{"formula": "Na₂SrS₂O₈", "sg": "R3̄m", "xc": "r2SCAN", "modulus of elasticity in shear [GPa]": 16, "modulus of elasticity [GPa]": 44}
{"formula": "GaNb₄C₂", "sg": "P6₃/mmc", "case": "(202̄1) face", "xc": "r2SCAN", "surface energy per unit area [J m-2]": 2.55}
{"formula": "AlAgCs₂F₆", "sg": "Fm3̄m", "xc": "AFQMC on the volume (against r2SCAN)", "relative change in cell volume on going from DFT to auxiliary-field QMC [%]": -0.6}
{"formula": "RhO2", "sg": "P42/mnm", "xc": "r2SCAN", "remark": "the magnetic order is undecided", "magnetic moment per atom [Bohr magnetons per atom]": 0.24}
{"formula": "zinc-blende BAs", "xc": "r2SCAN+rVV10", "ΔH_f [eV per atom]": -0.12}
{"formula": "In₂AgSbTe₂", "sg": "I4̄m2", "case": "(001) face", "xc": "r2SCAN+rVV10", "remark": "may be polar", "surface energy per unit area [J m-2]": 0.83}
{"formula": "ordered PbTe₀.₅Se₀.₅", "sg": "R3̄m", "xc": "r2SCAN", "bulk modulus B [GPa]": 46}
{"formula": "gamma′-AlCu₃", "xc": "the RPA on formation and cohesion (on r2SCAN's orbitals)", "cohesive energy E_coh from ACFDT-RPA [eV per atom]": 3.43, "E_f (RPA) [eV per atom]": -0.179, "lab value": "AlCu3 (phase not stated): formation enthalpy = -16.8 kcal/mol (298 K)"}
{"formula": "WFe2", "sg": "P63/mmc", "xc": "r2SCAN", "critical tensile strain ε_c at peak stress [%]": 32, "σ_ideal (tension ∥ c) [GPa]": 39.7}
{"formula": "thiospinel Cr₂MgS₄", "xc": "the RPA on formation and cohesion (on r2SCAN's orbitals)", "cohesive energy E_coh from ACFDT-RPA [eV per atom]": 3.97, "E_f (RPA) [eV per atom]": -1.18}
{"formula": "GaZnAgS₃", "sg": "Cm", "xc": "r2SCAN+rVV10", "cell volume per atom [Å3/atom]": 20.6}
{"formula": "V₄MgO₁₀", "sg": "P1̄", "xc": "r2SCAN+DMFT at 600 K, paramagnetic", "largest instantaneous local magnetic moment along one axis from DMFT [μB]": 1.54, "largest long-lived local moment along one axis in paramagnetic DMFT [μB]": 0.96}
{"formula": "zircon-type NbBO₄", "xc": "r2SCAN+rVV10", "cell volume per atom [Å3/atom]": 8.8, "lab value": "volume = 8.81 Å³/atom (diffraction)"}
{"formula": "GaIrTi₆", "sg": "Pm3̄", "case": "(321) face", "xc": "r2SCAN", "surface energy per unit area [J m-2]": 2.09}
{"formula": "Sn₂Cu₂Sr", "sg": "I4/mmm", "xc": "r2SCAN", "magnetic moment per atom [Bohr magnetons per atom]": 0.00}
{"formula": "VCrC", "sg": "P21212", "xc": "PBEsol", "calculated energy band gap [eV]": 0.00}